Compound, Symmetry, System, Theory, Remark, Total magnetic moment per atom [μB per atom], measured
NiRh2Sb, "I4/mmm, tetragonal", -, PBEsol+SOC, -, 0.09, -
S3Se3Ti2V, "P3m1, trigonal", -, optB88-vdW, -, 0.09, -
TiFeCoSi, F-43m, "+1.5% biaxial strain in the (001) plane, other dimensions held", r2SCAN, -, 0.25, unstrained TiFeCoSi (F-43m): saturation moment per atom 0.3108 μB (magnetometry)
Al3Ir2Mn, "P4/mmm, tetragonal", -, HSE06, doubtful: it relaxed to a cell whose proportions differ from the given one's by over 8%, 0.55, -
NiS4Sc2, "C2/m, monoclinic", -, LDA, not the ground state, 0.00, -
MgRuO4Cl, C2/m, -, rev-vdW-DF2, -, 0.15, -
Co2Fe3Ni, "C2/m, monoclinic", -, LDA, -, 1.90, -
NiPd2Sn, "Fm-3m, cubic", same cell size and shape as Pd2AgSn, v2-sregTM, -, 0.00, -